Formula & Symmetry & System & expt. & Functional & Remark & Result \\
\hline
Cs$_{2}$SeCl$_{6}$ & Fm$\bar{3}$m & (110) slab, thickness t = 14.5 Å & - & r²SCAN & - & surface energy 0.12 J/m² \\
HfZrI$_{2}$Br$_{2}$Cl$_{2}$ & C2 & - & - & r²SCAN+D3(BJ) & - & volume 32.5 Å³ per atom \\
iron silver zinc oxide (FeAg$_{2}$ZnO$_{4}$) & P2/m & neutral vacancy on the Ag sublattice (site 1 of 2), 32-atom simulation cell, with respect to the elemental phases & - & r²SCAN & - & defect formation energy 1.18 eV \\
VBr$_{2}$I & Cmcm & Se dopant on a Br site, substitution level 1/16 & - & rVV10 & - & density of states within about 0.4 eV of the Fermi level 0.599 states/eV per atom; spin polarisation near the Fermi level 92.14 %; net spin moment of the cell 15 μB; largest spin moment on one atom 1.891 μB \\
tantalum niobium carbide (TaNbC$_{2}$) & P$\bar{6}$m2 & Mn dopant on a Nb site, substitution level 1/8 & - & r²SCAN & - & lattice constant a 3.691 Å; lattice constant c 4.416 Å; mean distance from the doped site to its 5 nearest neighbours 2.157 Å; change in volume per atom -0.523 % \\
NaBaBO3 & C2/m & H substituting for O (site 1 of 2), 1 in 24 & - & HSE06 & - & calculated widest gap near the Fermi level 3.849 eV; calculated gap between filled and empty levels 1.577 eV; net spin moment of the cell 1 μB; largest spin moment on one atom 0.070 μB \\
Pb$_{6}$SSe$_{3}$Te$_{2}$ & P4mm & neutral S on the Se site (site 3 of 3), 24-atom simulation cell, with respect to the elemental phases & - & PBEsol & - & defect formation energy 0.08 eV \\
BaSn2O3 & Pnna & neutral Sn vacancy, 24-atom cell & - & HSE06 & - & calculated gap between filled and empty levels 0.000 eV \\
Cu2Co2Al7 & C2/m & - & - & PET-OMat-S (machine-learned potential) & - & volume 13.7 Å³ per atom \\
indium sulfide (In$_{2}$S$_{3}$) & R$\bar{3}$c & Pd dopant on an In site, substitution level 1/12 & - & PBEsol & doubtful: the moment doesn't fit the electron count, so bands are partly filled on this k-mesh & net spin moment of the cell 0.877 μB; largest spin moment on one atom 0.288 μB \\
Li2PbS2Se & Cmc21 & - & - & r²SCAN & - & volume 24.2 Å³ per atom \\
B$_{4}$NP$_{2}$As & Cm & (010) slab, thickness t = 6.1 Å & - & r²SCAN & - & mean distance to the nearest neighbour 1.747 Å; distance between the film's outermost nuclei 5.357 Å; shortest distance between two atoms 1.421 Å \\
HfTiS4 & C2/m & sheet, 1 layer & - & HISS & - & ionization potential 7.05 eV \\
Pd-Au-Sn compound PdAu$_{2}$Sn$_{2}$ & C2/c & neutral vacancy on the Au sublattice, 30-atom supercell & - & r²SCAN & - & density of states within about 0.4 eV of the Fermi level 0.357 states/eV per atom \\
palladium iron chloride (PdFeCl$_{4}$) & I$\bar{4}$ & - & - & r²SCAN & - & largest spin moment on one atom 3.678 μB \\
PtCu3 & Pm-3m & Li substituting for Pt, 1 in 8 & - & r²SCAN+SOC & - & substitution energy 0.39 eV \\
rock-salt PbPo & - & neutral O in an interstitial position, in the polonium-rich limit, using a cell of 32 atoms & - & PBEsol & - & defect formation energy -0.11 eV \\
calcium chromium hafnium oxide (CaCr$_{2}$HfO$_{6}$) & R3 & neutral vacancy on the Cr sublattice (site 2 of 2), 40-atom supercell & - & r²SCAN & - & net spin moment of the cell 0.000 μB; largest spin moment on one atom 2.487 μB \\
Zr-Ni-Ga compound Zr$_{4}$NiGa & P4/mcc & (101) slab, thickness t = 6.1 Å & - & HSE06 & - & calculated band gap 0.00 eV \\
Ba$_{2}$PoMnO$_{6}$ & Fm$\bar{3}$m & (110) slab, thickness t = 11.6 Å & - & r²SCAN & not the ground state & electron affinity 3.80 eV \\
Zr-Ti-In compound ZrTi$_{2}$In$_{5}$ & I4/mmm & neutral vacancy on the In sublattice (next to 6 In, 4 Ti and 2 Zr), 32-atom simulation cell, with respect to the elemental phases & - & r²SCAN+SOC & doubtful: it includes the strain energy of another functional's geometry & defect formation energy 1.89 eV \\
calcium platinum palladium phosphide (Ca$_{2}$Pt$_{2}$Pd$_{2}$P$_{3}$) & I$\bar{4}$m2 & - & - & rev-vdW-DF2 & - & density of states within about 0.4 eV of the Fermi level 0.392 states/eV per atom \\
Y2CuS2Te2O14 & P-1 & - & volume 13.27 Å³/atom (298 K, diffraction) & r²SCAN & - & volume 13.3 Å³ per atom \\
tantalum niobium vanadium carbide (Ta$_{2}$Nb$_{2}$V$_{3}$C$_{7}$) & R$\bar{3}$m & - & - & PET-OMat-S (machine-learned potential) & - & bulk modulus 287 GPa \\